Simulation summary

Crystal	Symmetry	Case	Method	Remark	Result	experiment
trigonal SnSi₂CGe₂	P3m1, no. 156	-	DFT (r2SCAN)	-	D(E) averaged from about 0.2 eV below to about 0.2 eV above EF 0.260 states/eV per atom	-
L12 NbZn3	Pm-3m	-	optB88-vdW	-	bulk modulus B 121 GPa	-
monoclinic Al₄B₃P₇	Cm, no. 8	-	PET-OMat-S+D3(BJ) (machine-learned potential)	-	shear modulus (VRH average) 69.25 GPa; VRH Young's modulus 172.0 GPa; ν (Hill average) 0.242; empirical-model Hv 10.46 GPa; longitudinal wave velocity of the polycrystalline aggregate 8.779 km s⁻¹; transverse elastic wave velocity in the polycrystal 5.123 km s⁻¹	-
hexagonal Li₂Ag	P6/mmm, no. 191	-	PET-OMat-S (machine-learned potential)	-	heat of formation -0.2 eV per atom	-
Be2C	Fm-3m	-	DFT (PBEsol)	without LO-TO splitting	top zone-centre optical mode 705 1/cm	-
SnPb3Se3Te	Pm	-	GLLB-SC	-	calculated band gap 0.6 eV	-
trigonal ZrHf₂SSe₅	P3m1, no. 156	-	rVV10	without LO-TO splitting	top zone-centre optical mode 287 1/cm	-
RuCoPtSi6	Imm2	-	CHGNet 0.3.0 (machine-learned potential)	doubtful: it relaxed to a cell whose proportions differ from the given one's by over 8%	volume per atom 14 Å3/atom	-
trigonal Bi₅SbSe₆	P3m1, no. 156	shear strain of +4.5% between the [11̄00] and [0001] directions	GFN1-xTB (tight binding)	-	elastic strain energy 4.279 meV atom⁻¹; shear stress component 1.325 GPa	-
low cristobalite (silica)	-	-	MACE-MPA-0 (machine-learned potential)	-	volume per atom 16 Å3/atom	volume = 14.36 Å³/atom (301 K, diffraction)
monoclinic ZrMo₂O₈ (zirconium molybdate)	C2/c, no. 15	+1% uniaxial strain parallel to [100]	DFT (PBE)	-	longest Zr–X distance (X = first-shell neighbor) 2.368 Å; mean ε_trans -0.492 %	-
GaSb₃SeTe₅	-	two-dimensional crystal	DFT (PBE)	-	calculated Eg (direct) 0.569 eV	-
γ-GaSe	R3m	-1.2% biaxial strain in the (0001) plane	r2SCAN+D3(BJ)	-	volume per atom 24 Å3/atom	unstrained GaSe (P63/mmc): volume = 24.24 Å³/atom (diffraction)
tetragonal LaNi₂Si₂	I4/mmm, no. 139	under an applied pressure of 3 GPa	MACE-MPA-0 (machine-learned potential)	-	volume per atom 16 Å3/atom	-
L10 iron platinum	-	-	DFT (PBEsol)	-	crystal density 15.54 g cm⁻³; mean nearest-neighbour (NN) spacing 2.656 Å; length of lattice vector a 2.687 Å; c lattice constant 3.712 Å; average of the 12 shortest interatomic distances from the Pt site 2.667 Å	a = 2.719, c = 3.722 Å (CuAu type (L1_0), primitive tetragonal cell, c/a = 1.369); FePt (tetraferroplatinum, P4/mmm): density = 15.07 g/cm³
trigonal SiC (silicon carbide)	P3m1, no. 156	-	MACE-MPA-0 (machine-learned potential)	-	ΔE relative to P63mc 0.96 meV atom⁻¹	-